DFT results

Rb3ClBr2 (space group P-3m1)
functional: HSE06+BSE
exciton binding energy (lowest direct state): 1.116 eV
optical gap (lowest bright exciton): 4.366 eV
n_BSE(589 nm): 1.732

BN (space group Fmm2)
functional: G0W0+BSE
remark: doubtful: the result may have an error that comes from the set-up or the analysis
exciton binding energy (lowest direct state): 0.472 eV
observed: BN (hexagonal, P63/mmc): exciton binding energy = 130 meV

ordered Sr0.5Ba0.5O2 (space group C2/m)
functional: HSE06+BSE
exciton binding energy (lowest direct state): 1.468 eV
n_BSE(589 nm): 1.863

Al2O3 (space group R3m)
functional: HSE06+BSE
exciton binding energy (lowest direct state): 0.513 eV
optical gap (lowest bright exciton): 5.527 eV
n_BSE(589 nm): 1.765
observed: Al2O3 (R-3c): exciton binding = 0.13 eV (from a model of the critical points, by vacuum ultraviolet spectroscopy); Al2O3 (sapphire, R-3c): refractive index = 1.77 (visible)

YBiF6 (space group Fm-3m)
functional: HSE06+BSE
exciton binding energy (lowest direct state): 1.566 eV
optical gap (lowest bright exciton): 5.362 eV
n_BSE(589 nm): 1.615

NbGaO4 (space group Cmcm)
functional: HSE06+BSE
exciton binding energy (lowest direct state): 0.904 eV
optical gap (lowest bright exciton): 4.826 eV
n_BSE(589 nm): 2.075

K2CdSiO4 (space group I-4)
functional: G0W0+BSE
exciton binding energy (lowest direct state): 0.951 eV
optical gap (lowest bright exciton): 4.965 eV
n_BSE(589 nm): 1.702

CsNO3 (space group Pmmn), +2% (100) biaxial strain
functional: HSE06+BSE
exciton binding energy (lowest direct state): 4.152 eV

low cristobalite (SiO2)
functional: G0W0+BSE
exciton binding energy (lowest direct state): 1.299 eV
n_BSE(589 nm): 1.474
observed: refractive index = 1.487 (low-cristobalite, at 589 nm, 298 K, synthetic, mean index, white light, immersion); SiO2 (α-quartz, P3121): exciton binding energy = 0.6 eV (single crystal, approximate, absorption edge minus first exciton peak)

Li5InO4 (space group C2/m)
functional: HSE06+BSE
exciton binding energy (lowest direct state): 1.012 eV
optical gap (lowest bright exciton): 3.079 eV
n_BSE(589 nm): 1.992

MgOF (space group C2/m)
functional: HSE06+BSE
exciton binding energy (lowest direct state): 3.197 eV
optical gap (lowest bright exciton): 5.124 eV
n_BSE(589 nm): 1.619

VInO4 (space group F-43m)
functional: HSE06+BSE
exciton binding energy (lowest direct state): 3.056 eV
optical gap (lowest bright exciton): 2.833 eV